Calculated properties

At the GGA-PBEsol level, orthorhombic MgCuF4 (Cmmm) shows an energy of formation of -2.5 eV/atom. At the GGA-PBE level, orthorhombic WMo3N4 (Fmm2) shows an energy of formation of -0.3 eV/atom. According to MACE-MPA-0 (machine-learned potential), cubic Pd3Ge (Fm-3m) (at 15 GPa) has an elastic constant C11 of 220.0 GPa, an elastic constant C12 of 269.9 GPa and an elastic constant C44 of 44.74 GPa. According to GGA-PBE, rhombohedral CoNi4Si10 (R-3m) (+0.75% uniaxial strain along [0001]) has a mean transverse strain of -0.174 %. According to GGA-PBEsol, orthorhombic HfMoSe4 (Cmmm) has a density of 7.102 g/cm³, a mean distance to the nearest neighbour of 2.524 Å, a lattice constant a of 8.879 Å, a lattice constant b of 8.937 Å, a lattice constant c of 3.479 Å and a mean distance from the Mo site to its 6 nearest neighbours of 2.511 Å. At the GGA-PBE level, pre-perovskite lead(II) titanate (+2% uniaxial strain along [110]) shows a hole mass (harmonic mean over directions) of 1.204 m_e, an energy relative to the unstrained cell of 1.027 meV/atom and a uniaxial stress, positive in tension of 1.284 GPa. At the GGA-PBEsol level, orthorhombic FeCo2Ni4Au (Pmm2) (-1% biaxial strain in the (100) plane) shows a net moment of 1.0 μB/atom. According to GGA-PBEsol, tetragonal Cu3Se2 (P4mm) has a density of states within about 0.2 eV of the Fermi level of 0.478 states/eV per atom. According to PW91, tetragonal SrBaF4 (P4/mmm) has a volume of 19 Å³/atom. According to GGA-PBEsol, a nanosheet of WMoS4 (+3% uniaxial strain in its plane, at right angles to a shortest lattice vector) (remark: without LO-TO splitting) has a top optical phonon of 454 cm-1. At the EAM (force field) level, tetrataenite (NiFe) (+1.6% uniaxial strain along [001]) (remark: without LO-TO splitting) shows a top optical phonon of 291 cm-1. At the GGA-PBE level, cubic Ba2ZrTiO6 (Fm-3m) (+4.5% biaxial strain in the (001) plane) shows a calculated band gap of 2.0 eV. Experiment gives unstrained Ba2ZrTiO6 (alloy, Pm-3m) a band gap of 3.3 eV (diffuse reflectance). According to PET-OMAD-S (machine-learned potential), tetragonal indium(II) selenide (I4/mcm) (remark: without LO-TO splitting) has a top optical phonon of 230 cm-1. Measurements on InSe (γ (3R), R3m) find a highest zone-centre phonon of 225 cm⁻¹ (single crystal, A1 nonpolar mode, Raman scattering). At the PET-OMat-S (machine-learned potential) level, CoPd2Ni (P2/m) shows a bulk modulus of 165 GPa. According to r²SCAN, tetragonal Cd2ZnS3 (I-4m2) (+3% uniaxial strain along [100]) has a mean electron mass of 0.16 m_e. According to GGA-PBE, monoclinic Pt3PdSi4 (Pm) (+1.5% uniaxial strain along [100]) has a density of states within about 0.2 eV of the Fermi level of 0.241 states/eV per atom.